{"formula": "PtBr₂ (platinum bromide)", "sg": "C2/m", "xc": "HSE06", "calculated least direct gap [eV]": 2.54}
{"formula": "Pr₂CoAlO₆ (praseodymium cobalt aluminum oxide)", "sg": "P2₁/c", "xc": "r²SCAN", "formation energy [eV per atom]": -3.02}
{"formula": "GdFeC₂ (gadolinium iron carbide)", "sg": "Amm2", "xc": "r²SCAN", "formation energy [eV per atom]": -0.23}
{"formula": "RbBr", "sg": "P63/mmc", "xc": "r2SCAN+rVV10", "volume [Å³ per atom]": 50.1, "observed": "RbBr (Fm-3m): volume 40.65 Å³/atom (diffraction)"}
{"formula": "KH₂AsO₂", "sg": "Imm2", "xc": "HSE06", "calculated least direct gap [eV]": 5.06, "density [g/cm³]": 2.59, "energy above competing phases [meV/atom]": 342}
{"formula": "LiO₃ (lithium oxide)", "sg": "P4₂nm", "xc": "r²SCAN", "largest atomic moment [μB]": 0.29, "magnetisation [T]": 0.00, "lead of parallel spins over the best other order [meV per magnetic atom]": -3.7}
{"formula": "KNiPO4·H2O", "sg": "Pmn21", "xc": "r2SCAN+rVV10", "largest atomic moment [μB]": 1.66, "magnetisation [T]": 0.00, "lead of parallel spins over the best other order [meV per magnetic atom]": -4}
{"formula": "MnFeF₆ (manganese iron fluoride)", "sg": "P2₁/c", "xc": "r2SCAN+U", "largest atomic moment [μB]": 4.05, "magnetisation [T]": 0.00, "lead of parallel spins over the best other order [meV per magnetic atom]": -66.1}
{"formula": "Rb₂MnPdBr₆ (rubidium manganese palladium bromide)", "sg": "P4/mbm", "xc": "r2SCAN+U+rVV10", "density [g/cm³]": 4.68, "energy above competing phases [meV/atom]": 15}
{"formula": "Si₂O₃Cl₂", "sg": "P321", "xc": "optB86b-vdW", "exfoliation energy [meV/Å²]": 7.9}
{"formula": "intermetallic Co₃Ni₂Be₅", "sg": "P4/mmm", "case": "NSP calculation", "xc": "r²SCAN", "bulk modulus [GPa]": 208}
{"formula": "Y₃Mn₃Te₈ (yttrium manganese telluride)", "sg": "R3̄m", "xc": "PBE", "density [g/cm³]": 5.26, "cohesive energy [eV/atom]": 3.88, "states at Fermi level [per eV per atom]": 0.23}
{"formula": "intermetallic SmCd₃", "sg": "P6₃/mmc", "xc": "PBEsol", "formation energy [eV per atom]": -0.27}
{"formula": "(NS₂Cl₄)₂(SO₄)", "sg": "C2", "xc": "r2SCAN+D4", "net magnetic moment [μB per atom]": 0.00}
{"formula": "pyrite-type FeSe₂", "xc": "r²SCAN", "bulk modulus [GPa]": 124, "observed": "FeSe2 (marcasite-type orthorhombic, Pnnm): bulk modulus 114.1 GPa (single crystal, 300 K, single-crystal X-ray microdiffraction in diamond anvil cell)"}
{"formula": "Rb5Fe2O3Br5", "sg": "R-3m", "xc": "r2SCAN+rVV10", "volume [Å³ per atom]": 30.2}
{"formula": "Cs₇Fe₂Cl₁₁ (cesium iron chloride)", "sg": "C2/m", "xc": "r2SCAN+U+rVV10", "largest atomic moment [μB]": 3.60, "magnetisation [T]": 0.00, "lead of parallel spins over the best other order [meV per magnetic atom]": -1}
{"formula": "intermetallic Gd₂RhPd₃Sn₂", "sg": "P4̄m2", "xc": "PBE", "formation energy [eV per atom]": -0.78}
{"formula": "W₂HI₂Br₃", "sg": "C2/m", "xc": "r2SCAN+U+rVV10", "density [g/cm³]": 5.74, "energy above competing phases [meV/atom]": 83}
{"formula": "CuPO3", "sg": "R3", "xc": "PBE", "volume [Å³ per atom]": 38.1}
{"formula": "elpasolite Cs₂NaLuBr₆", "sg": "Fm3̄m", "xc": "HSE06", "volume [Å³ per atom]": 36.8}
{"formula": "intermetallic LiPt₆Be", "sg": "R3̄", "xc": "r²SCAN", "net magnetic moment [μB per atom]": 0.00}
{"formula": "HfMo₄Si₃ (hafnium molybdenum silicide)", "sg": "I4/mcm", "xc": "PBE", "bulk modulus [GPa]": 205}
{"formula": "Li₄TiO₄ (lithium titanium oxide)", "sg": "P4̄3m", "xc": "HSE06", "calculated least direct gap [eV]": 6.38}